When TaNbP2 (space group Cc) is calculated with PET-MAD-S 1.6+D3(BJ) (machine-learned potential), the bulk modulus B0 is 172 GPa.

We ran DFT-PBE on Ag₃Bi (space group Pm3̄m) and found that its bulk modulus B0 is 73 GPa.

We ran DFT-PBEsol on delafossite CuInO₂ (space group R3̄m) and found that its bulk modulus B0 is 135 GPa.

When Al₃AsP₂ (space group P3m1) is calculated with DFT-PBEsol, the bulk modulus B0 is 79 GPa.

When rock-salt SSn is calculated with DFT-PBE, the bulk modulus B0 is 54 GPa. When SSn (Pnma) is measured, the bulk modulus is 38.68 GPa (polycrystal, 97% dense, ultrasonic speeds).

We ran GFN1-xTB (tight binding) on GeSi3 (space group R-3m) and found that its bulk modulus B0 is 81 GPa.

We ran PET-OMAD-S+D3(BJ) (machine-learned potential) on AlAs₃Ga₂ (space group P3m1) and found that its bulk modulus B0 is 70 GPa.

When C15 LaPt₂ is calculated with DFT-r2SCAN, the bulk modulus B0 is 153 GPa.

We ran PET-MAD-S 1.6 (machine-learned potential) on w-BN (space group P63mc) and found that its bulk modulus B0 is 364 GPa. When BN (P63mc) is measured, the bulk modulus is 400 GPa (wurtzite, 300 K).

When MgZnSe2 (space group P3m1) is calculated with DFT-PBE, the bulk modulus B0 is 50 GPa.

When CsLu₂RbSe₄ (space group P1) is calculated with SevenNet-l3i5 (machine-learned potential), the bulk modulus B0 is 35 GPa.

When ReO3-type O₃W is calculated with rev-vdW-DF2, the bulk modulus B0 is 240 GPa. In the lab, O3W (P21/c) shows a bulk modulus of 27 GPa.